Simulation summary

Co5Pt2Cu (P3m1) by PET-OMat-S (machine-learned potential) => ΔE<sub>f</sub> 0.03 eV atom⁻¹
Mg<sub>3</sub>Na<sub>2</sub>P<sub>2</sub>S (P4/mmm, tetragonal) by DFT-PBEsol (remark: without LO-TO splitting) => highest optical phonon frequency at Γ 400 cm⁻¹
TiHfCN (P4/mmm, tetragonal), (001) in-plane biaxial strain of -1% by MS2 => density of states N(E) averaged over approximately E<sub>F</sub> ± 0.2 eV 0.262 states/eV per atom, mean Fermi speed 7.406 10⁵ m/s, strain energy per atom 5.251 meV per atom, mean biaxial stress (tension positive) -7.485 GPa
VNbO<sub>4</sub> (Cmmm, orthorhombic), +2% biaxial strain parallel to (010), zero out-of-plane strain by DFT-PBEsol => computed energy band gap 0.00 eV
fcc platinum by WC => density of states N(E) averaged over approximately E<sub>F</sub> ± 0.2 eV 1.864 states/eV per atom, mean Fermi speed 4.157 10⁵ m/s
YRuBi (F-43m, cubic) by DFT-PBE => computed energy band gap 0.00 eV
SnTe, sheet, +1.5% uniaxial strain in its plane, at right angles to a shortest lattice vector by PET-OMat-S (machine-learned potential) => strain energy per atom 0.826 meV per atom, σ<sub>2D</sub> (uniaxial, tensile positive) 0.335 N/m
NbNi<sub>2</sub>In (P4/mmm, tetragonal) by PET-OMat-S (machine-learned potential) => bulk modulus 126 GPa
B1 indium nitride by BLYP => ω<sub>max</sub>(Γ) of the simulation cell 415.1 cm⁻¹
yttrium orthoaluminate (YAlO<sub>3</sub>) (Cm, monoclinic) by MACE-MPA-0 (machine-learned potential) => mean atomic volume 12.9 Å^3/atom [experimental value: YAlO3 (P63/mmc): volume = 12.34 Å³/atom (diffraction)]
HfZrCN (P4/mmm) by PW91 => ΔE<sub>f</sub> -1.43 eV atom⁻¹
Sn4C9Si3 (P3m1), +1.6% biaxial strain in the (0001) plane by BLYP => density of states N(E) averaged over approximately E<sub>F</sub> ± 0.4 eV 0.154 states/eV per atom
B1 lithium chloride, (110) in-plane biaxial strain of +1% by PET-OMAD-S (machine-learned potential) (remark: without LO-TO splitting) => highest optical phonon frequency at Γ 197 cm⁻¹ [experimental value: LiCl (Fm-3m): highest zone-centre phonon = 201 cm⁻¹ (film, far-infrared transmission)]
Ag3Cu2NiSn2 (Pmm2) by DFT-PBEsol => lowest zone-center optical phonon frequency (negative if imaginary) 45.71 cm⁻¹
Be<sub>3</sub>ZnO<sub>4</sub> (Amm2, orthorhombic), +2.25% [010] uniaxial strain by DFT-PBEsol => electron effective mass m* 0.45 m₀
zinc-blende GaAs (F-43m) by DFT-r2SCAN => ΔE<sub>f</sub> -0.46 eV atom⁻¹ [experimental value: formation enthalpy = -71 kJ/mol]